Calculations on CsSnI2Br perovskite (P4/mmm) (-0.75% uniaxial strain along [100]) with PBEsol (remark: doubtful: the gap is so narrow that the bands may be crossed or inverted) yield a computed smallest direct gap of 0.043 eV. In the lab, CsSnI2Br (alloy, Pm-3m) shows a band gap of 1.37 eV (film, optical absorption onset).
With GW (G₀W₀@PBE), we obtain for zinc-blende SnC (F-43m) a computed smallest direct gap of 1.131 eV.
With PBE, we obtain for Al3P2As (P3m1) a computed smallest direct gap of 2.415 eV.
With PBE, we obtain for InGa2AlP4 (Cm) a computed smallest direct gap of 1.219 eV.
With HSEsol, we obtain for ZrSSe (P3m1) (on the lattice of SnSSe) a computed smallest direct gap of 1.931 eV.
Calculations on 2H-YCuO2 (P6_3/mmc) (at 3 GPa) with r2SCAN+rVV10 yield a computed smallest direct gap of 3.028 eV.
Calculations on TiSiC2 (P3m1) (-2% biaxial strain in the (0001) plane) with LDA yield a computed smallest direct gap of 0.967 eV.
Calculations on SnGe4SeTe4 (Cm) with r2SCAN+rVV10 yield a computed smallest direct gap of 0.693 eV.
Calculations on a nanosheet of PbZrBr6 (-1.5% biaxial strain in its plane) with HSE06@PBE yield a computed smallest direct gap of 4.018 eV.
Calculations on chalcopyrite CdSnP2 with HSEsol yield a computed smallest direct gap of 1.106 eV. Experiment gives CdSnP2 (I-42d) a band gap of 1.2 eV.
Calculations on a sheet of HfZrN2Br2 (+6% uniaxial strain in its plane, at right angles to a shortest lattice vector) with HSE06 yield a computed smallest direct gap of 3.240 eV.
With rSCAN, we obtain for zinc-blende AlP (F-43m) a computed smallest direct gap of 3.883 eV. As measured, it has a smallest direct gap of 3.55 eV (300 K).
Calculations on Mg2Cd2SeTe3 (Cm) (-1.6% uniaxial strain along [001]) with HSE06@PBE yield a computed smallest direct gap of 1.958 eV.
With HSE06, we obtain for Pb2ZrTiO6 (Pmm2) (+3% biaxial strain in the (001) plane) (remark: doubtful: the cells may differ in a second way, such as a distortion that only some of them made, so their differences needn't come from the stated change) a computed smallest direct gap of 3.944 eV.
Calculations on KLiH2O2 (C2) with GW (G₀W₀@PBE) yield a computed smallest direct gap of 5.832 eV.
Calculations on hexagonal diamond Si with HSE06 yield a computed smallest direct gap of 1.795 eV. In the lab, Si (phase not stated) shows a smallest direct gap of 3.4 eV (4 K).
Calculations on LiBiO3 (R-3c) with revTPSS yield a computed smallest direct gap of 0.703 eV. When LiBiO3 (Pccn) is measured, the optical gap is 1.7 eV (diffuse reflectance).
With MS2, we obtain for GeTeO4 (Cmmm) (at 10 GPa) a computed smallest direct gap of 1.675 eV.
With r2SCAN+D3(BJ), we obtain for MoO3 (Ama2) (on the lattice of CrO3) (remark: doubtful) a computed smallest direct gap of 3.047 eV. Experimentally, MoO3 (orthorhombic alpha-MoO3, Pnma) has a smallest direct gap of 3.2 eV (nanostructure, diffuse reflectance spectroscopy).
Calculations on In2GaAl2P5 (R3m) (+3.6% uniaxial strain along [1-100], other dimensions held) with WC yield a computed smallest direct gap of 0.854 eV.
Calculations on rhombohedral BaTiO3 (+3% biaxial strain in the (0001) plane) with GW (G₀W₀@PBE) yield a computed smallest direct gap of 4.562 eV. In the lab, unstrained BaTiO3 (tetragonal, P4mm) shows a smallest direct gap of 3.05 eV (single crystal, 298 K, from k^2 extrapolation, optical absorption edge).
With GLLB-SC, we obtain for Mo2Se3Te (P3m1) (-2.25% biaxial strain in the (0001) plane) a computed smallest direct gap of 1.471 eV. As measured, Mo2Se3Te (alloy, P63/mmc) has an optical gap of 1.42 eV (1 layer, photoluminescence peak).
With GW (G₀W₀@PBEsol), we obtain for CdHgZnS3 (P3m1) a computed smallest direct gap of 1.014 eV.
Calculations on SiO2 (R32) with BLYP yield a computed smallest direct gap of 5.618 eV. Measurements on SiO2 (P42/mnm) find an optical gap of 8.75 eV (single crystal, 290 K, optical absorption threshold).